calcite-type ScBO3 (R-3c): calculated and measured properties

Volume: calculated: vdW-DF-cx 9.954 Å³/atom; DFT (LDA) 9.662 Å³/atom; DFT (PBE) 10.25 Å³/atom; DFT (r2SCAN) 10.02 Å³/atom; r2SCAN0 9.89 Å³/atom; PET-MAD-S 1.6 (machine-learned potential) 10.02 Å³/atom; revPBE 10.46 Å³/atom; WC 9.933 Å³/atom; DFT (PBEsol) 9.975 Å³/atom; r2SCANh 9.96 Å³/atom; revTPSS 10.2 Å³/atom; SCAN 9.95 Å³/atom; hybrid DFT (HSE06) 10.01 Å³/atom; PET-OMAD-S (machine-learned potential) 9.943 Å³/atom | experiment: 9.93 Å³/atom (diffraction)
Bulk modulus: calculated: PET-OMat-S (machine-learned potential) 157.6 GPa; r2SCAN+U 176 GPa; DFT (PBEsol) 172.2 GPa; AFQMC on the volume (with the RPA's size correction) 166 GPa; PET-OMAD-S (machine-learned potential) 166.6 GPa; MACE-MPA-0 (machine-learned potential) 150.4 GPa; DFT (PBE) 159.6 GPa; r2SCAN+rVV10 181 GPa; DFT (r2SCAN) 176 GPa | experiment: 166 GPa (synchrotron powder XRD in a diamond anvil cell at room temperature)
Lattice constant c: calculated: DFT (r2SCAN) 15.3 Å; DFT (PBE) 15.47 Å; DFT (PBEsol) 15.22 Å | experiment: 15.321 Å; 15.27 Å (calcite type)
Density: calculated: HSEsol 3.52 g/cm³; r2SCANh 3.46 g/cm³; r2SCAN0 3.49 g/cm³; DFT (PBE) 3.36 g/cm³; DFT (r2SCAN) 3.44 g/cm³; BEEF-vdW 3.34 g/cm³; r2SCAN+U 3.44 g/cm³; r2SCAN+rVV10 3.47 g/cm³; DFT (PBEsol) 3.455 g/cm³; SCAN 3.46 g/cm³; hybrid DFT (HSE06) 3.44 g/cm³ | experiment: 3.45 g/cm³ (calcite type); 3.47 g/cm³ (calcite, X-ray)